Computed values

Formula  Space group  Case  Functional  Result  observed
ordered PbTe0.5Se0.5  R-3m, no. 166  -  AMSET without the carriers' screening of phonons (r2SCAN's bands fitted to HSE06's, with spin-orbit coupling)  electron mobility at 900 K (AMSET) 133 cm²/(V s); n-type Seebeck coefficient S (10¹⁹ cm⁻³, 900 K, AMSET) -202 μV/K; AMSET electron mobility along the second-best axis at 900 K 130 cm²/(V s); Fröhlich scattering rate for electrons in the pristine material at 900 K 115.4 per ps; relative contribution of polar optical phonons to electron scattering in the pure crystal at 900 K 94 %; AMSET n-type conductivity at 900 K for n = 10¹⁹ cm⁻³ 238 S/cm  -
Ba2PdGa7  P-4m2, no. 115  (113) facet  r2SCAN meta-GGA  surface formation energy 0.80 J/m2  -
Cr2UO6  P-31m, no. 162  -  r2SCAN+U  volume 11.1 Å3/atom  volume = 11.07 Å³/atom (diffraction)
Ca3MgO4  Cmmm, no. 65  -  r2SCAN meta-GGA  density 3.41 g/cm³; signed distance to the hull of all other phases (positive above) 85 meV atom⁻¹; cohesion energy 5.49 eV per atom  -